compound, symmetry, system, theory, volume [Å³/atom], measured
Mn5As2Se2, Cccm, -, r2SCAN, 22.2, -
ZnMoN2, P6_3mc, -, r2SCAN, 10.4, -
MnCo4Ni, P-6, -, r2SCAN, 11.1, -
KMn2O4, P2_1/m, -, r2SCAN, 13.3, -
LiMn3O4, C2/m, -, r2SCAN+U, 10.1, -
KLi4Br5, Cc, -, r2SCAN+rVV10, 27.7, -
La2MgH2, I4/mmm, -, r2SCAN+D3, 21.8, -
L12 Ti3Al, Pm-3m, -, r2SCAN, 16.5, "Ti3Al (P63/mmc): volume 16.72 Å³/atom (300 K, diffraction)"
2H-SiC, P63mc, -, PBE, 10.5, volume 10.34 Å³/atom (diffraction)
Li4BrCl3, Pm-3m, -, r2SCAN, 17.7, -
Ca8Sc2Pd30Ge5, R-3m, -, r2SCAN, 17.8, -
UNBr, P4/nmm, -, r2SCAN+rVV10, 20.0, volume 20.61 Å³/atom (diffraction)
Sc2Co17, R-3m, -, r2SCAN, 12.1, -
RbCd4Sb3, Cmcm, -, r2SCAN+rVV10, 30.9, -
As2TeSe2, P1, -, r2SCAN+D4, 30.4, -
Heusler LaAu2In, Fm-3m, -, PBE, 23.8, -
CsKHfF6, P3m1, -, HSE06, 19.0, -
PbSc2O4, Pmmn, -, r2SCAN+rVV10, 14.6, -
NaMoF6, C2/m, -, r2SCAN+U, 16.6, NaMoF6 (Fm-3m): volume 17.19 Å³/atom (diffraction)
CsSrBr3, I4/mcm, -, r2SCAN+rVV10, 39.9, -
VMoCl6, R-3, -, r2SCAN+U+rVV10, 21.7, -
NaNiAs, P4/nmm, -, r2SCAN, 17.8, -
shandite-type Rh3Pb2S2, -, -, r2SCAN, 19.1, -
RbV2HS2, P4/mmm, -, r2SCAN, 18.2, -
KCaP, P4/nmm, -, PBE, 31.7, -
Ti2TaRu2Rh, P-3m1, no spin, PBE, 15.2, -
Li4FeO5, I4/m, -, r2SCAN+U, 8.3, -
rock-salt BaTe, Fm-3m, -, PBE, 44.1, volume 42.62 Å³/atom (diffraction)
HgAu3AsO4, P1, -, HSE06+D3, 15.5, -
DyPt4In, F-43m, -, PBE, 18.6, -
CsEuI2Br, P4/mbm, -, r2SCAN+rVV10, 46.2, -
CrV2O7, C2, -, r2SCAN+U, 12.7, -